Calculated properties

formula  space group  case  theory  remark  result  experiment
Br1 Cl1 Lu1 Sc1 Te2  Pmm2  +3% equibiaxial strain in (001)  TASK  -  computed band gap 1.62 eV  -
NiCuAs2  P-3m1  -  PET-OMat-S (machine-learned potential)  -  Hill shear modulus 35.25 GPa; polycrystalline Young's modulus (Hill) 95.57 GPa; elastic stiffness constant C11 157.6 GPa; elastic stiffness constant C12 94.45 GPa; elastic stiffness constant C13 74.27 GPa; elastic stiffness constant C33 191.3 GPa  -
Br1 Cs2 F5 K1 Mo1  I4mm  +3% equibiaxial strain in (001)  HSE06  -  volume per atom 25.2 Å³/atom  -
barium molybdate(VI)  Cmcm  -  PET-OMat-S (machine-learned potential)  -  bulk modulus K 35 GPa  BaMoO4 (scheelite, I41/a): bulk modulus = 56 GPa (high-pressure synchrotron powder X-ray diffraction)
Ba1 Ni2 Sc1 Si2  P4mm  -  HSE06  -  elastic stiffness constant C33 33.72 GPa; elastic stiffness constant C44 25.97 GPa; polycrystalline Poisson's ratio ν (Hill average) 0.269; vL (polycrystal) 3.859 km s⁻¹; S-wave velocity of the polycrystalline material 2.168 km s⁻¹; elastic Debye temperature θD 264.1 K  -
Zr2Co2Ag  Immm  -  r2SCAN  -  electronic density of states near the Fermi level (within about 0.2 eV) 0.560 states/eV per atom; spin polarization near the Fermi level -1.41 %; maximum local spin moment 0.943 μ_B  -
Ag1 Se2 Y1  P3m1  -  WC  -  computed direct gap Eg,dir 1.495 eV  -
Cd5 S1 Se4  I-4  -  PET-OMat-S (machine-learned potential)  -  lowest zone-center optical phonon frequency (negative if imaginary) 46.81 cm^-1; κl,avg (300 K) 9.702 W m⁻¹ K⁻¹; κL (⊥ c, 300 K) 9.855 W m⁻¹ K⁻¹; c-axis lattice thermal conductivity at 300 K 9.396 W m⁻¹ K⁻¹; average lattice thermal conductivity of the isotopically pure crystal at 300 K 9.965 W m⁻¹ K⁻¹  -
TiO3  Cmcm  -  PBEsol+DMFT  -  largest local d moment surviving at long times in the paramagnet 0.047 μ_B; max. d-shell μ_inst 1.161 μ_B  -
Ge1 Si3  P-4m2  under 0.5 GPa pressure  PET-MAD-S 1.6 (machine-learned potential)  -  volume per atom 20.6 Å³/atom  -
RbLiWO4  I-4  -  PBEsol  doubtful  directionally averaged hole effective mass (harmonic mean) 4.460 m_0  -
WC-type niobium(III) nitride  -  -  SevenNet-l3i5 (machine-learned potential)  -  volume per atom 11.1 Å³/atom  volume = 10.44 Å³/atom (diffraction)
Au2 Ga1 Mn1  Fm-3m  -  HSEsol  -  computed band gap 0.00 eV  -
La2 O8 Sc1 Y1  Cm  -  r2SCAN  -  directionally averaged hole effective mass (harmonic mean) 1.914 m_0; maximum zone-centre phonon frequency ω_max of the modelled cell 879.6 cm^-1; ΔE_mix vs. Cm LaYO4 and Cm LaScO4 3.002 meV per atom  -
Pb1 Si5  C2/m  ε_biax = +2.4% in the (001) plane, all other strains zero  LDA  doubtful: the gap is so narrow that the bands may be crossed or inverted  computed band gap 0.02 eV  -
Freon 31  P21  -  rVV10  doubtful: two programs disagree under rVV10  volume per atom 12.8 Å³/atom  volume = 13.39 Å³/atom (30 K, diffraction)
Ga1 In1 P1 Sb1  Pmm2  -  r2SCAN  -  volume per atom 27.2 Å³/atom  -
MgHg2S3  Cmc21  -  HSE06  -  computed direct gap Eg,dir 1.716 eV; directionally averaged hole effective mass (harmonic mean) 0.436 m_0  -
Cu4 Mg1 Sc1  F-43m  -1% [111] uniaxial strain  LDA  -  computed band gap 0.00 eV  -
SnSi3  Imm2  -  HSE06  -  longest Si–X distance (X = first-shell neighbor) 2.560 Å  -
BaO  F-43m  -  r²SCAN+D3(BJ)-ATM  -  enthalpy of formation -2.70 eV atom⁻¹  BaO (NaCl type, Fm-3m): formation enthalpy = -553.5 kJ/mol, or -2.868 eV/atom (298 K)
Mg1 O8 S2 Sr1  R-3  cell parameters taken from BaMgS2O8  HSE06  -  computed band gap 7.65 eV  -
Mo2 Nb2 Rh1 Ta1  I4mm  under 8 GPa pressure  PET-OMAD-S (machine-learned potential)  without LO-TO splitting  ω_max(Γ) 266 cm^-1  -
Cs1 Ge1 I6 Sb1  P312  cell parameters taken from TlGeSbI6  HSE06  -  computed direct gap Eg,dir 2.819 eV  -